Computed values

Within sX-LDA, CuCPS (R3m) (R3m order with 40% unlike pairs) is found to have a calculated band gap of 1.0 eV.
Mn4NiIr3 (I4/mmm) was studied in rMS-RPBEl, where its calculated band gap equals 0.0 eV.
iron monoaluminide (Pm-3m) was studied in HISS, where its calculated band gap equals 0.0 eV. In the lab, FeAl (Pm-3m) shows a band gap of 0 eV (metallic, no gap).
Within LDA, Mn2AgSnTe4 (I-42m) is found to have a calculated band gap of 0.0 eV.
Mn4HgO5 (I4/m) (spins alternating (001) planes) was studied in PBEsol+SOC, where its calculated band gap equals 0.0 eV.
Hf3NbC2N2 (R3m) was studied in HSE06, where its calculated band gap equals 0.0 eV.
Cd4GeSiO8 (P2/m) (+0.8% biaxial strain in the (010) plane) was studied in evGW0@r2SCAN, where its calculated band gap equals 2.1 eV.
Rb3Nb2S11 (C2/c) was studied in DSH, where its calculated band gap equals 3.2 eV.